Within DFT (r2SCAN), CsB2TaO6 in Pmn2_1 is found to have a computed maximum gap around the Fermi energy of 3.954 eV and a computed E_LUMO − E_HOMO of 3.954 eV.
Within hybrid DFT (HSE06), a ruthenium-on-indium substitution (site 1 of 5) in AlIn5P4Sb2 in P1 (sublattice concentration 1/20) is found to have a computed maximum gap around the Fermi energy of 0.657 eV and a computed E_LUMO − E_HOMO of 0.000 eV.
Within hybrid DFT (HSE06), zinc titanium nitride (ZnTiN2) in I-42d is found to have a computed maximum gap around the Fermi energy of 2.736 eV and a computed E_LUMO − E_HOMO of 2.736 eV.
Within EV93, a neutral antimony-on-arsenic antisite defect in Al6P3AsSb2 in P3m1 (48-site supercell) is found to have a computed maximum gap around the Fermi energy of 0.418 eV and a computed E_LUMO − E_HOMO of 0.418 eV.
A neutral chlorine-site vacancy (next to 3 Mg) in magnesium silver chloride (MgAgCl3) in P2_1/m (40-site supercell) was studied in DFT (PBEsol), where its computed maximum gap around the Fermi energy equals 2.413 eV and its computed E_LUMO − E_HOMO equals 0.000 eV.
A tungsten-on-zinc substitution (site 1 of 2) in 4H-ZnS (sublattice concentration 1/16) was studied in DFT (PBEsol), where its computed maximum gap around the Fermi energy equals 1.738 eV and its computed E_LUMO − E_HOMO equals 0.000 eV. When undoped ZnS (4H, P63mc) is measured, the band gap is 3.85 eV.
Within hybrid DFT (HSE06), a neutral titanium-site vacancy (site 1 of 3) in Pt5Ti5Ge2Si3 in Imm2 (30-site supercell) is found to have a computed maximum gap around the Fermi energy of 0.803 eV and a computed E_LUMO − E_HOMO of 0.000 eV.
Within hybrid DFT (HSE06), GdMnGe2O7 in Cmme is found to have a computed maximum gap around the Fermi energy of 3.576 eV, a computed E_LUMO − E_HOMO of 3.576 eV and a largest local spin magnetic moment μ_spin of 6.945 μ_B.
Within HISS, a neutral iodine-site vacancy (site 1 of 3) in sodium silver iodide (Na4AgI5) in R-3m (30-site supercell) is found to have a computed maximum gap around the Fermi energy of 2.840 eV, a computed E_LUMO − E_HOMO of 0.354 eV, a net magnetic moment of the simulation cell (spin only) of 1 μ_B and a largest local spin magnetic moment μ_spin of 0.031 μ_B.
A neutral lead-site vacancy (site 1 of 4) in Pb7SeTe6 in P-1 (28-site supercell) was studied in DFT (PBEsol), where its computed maximum gap around the Fermi energy equals 0.741 eV and its computed E_LUMO − E_HOMO equals 0.000 eV.
A selenium-on-tellurium substitution (site 1 of 6) in In3SbTe6 in P2_1/m (sublattice concentration 1/24) was studied in HISS, where its computed maximum gap around the Fermi energy equals 0.597 eV and its computed E_LUMO − E_HOMO equals 0.597 eV.
Within hybrid DFT (HSE06), FePO4 in P-1 is found to have a computed maximum gap around the Fermi energy of 4.119 eV, a computed E_LUMO − E_HOMO of 4.119 eV and a largest local spin magnetic moment μ_spin of 4.097 μ_B. In experiments on FePO4 (Pnma), the ordered moment is 4.15 μB (for Fe, at 2 K, by neutron diffraction, on a powder).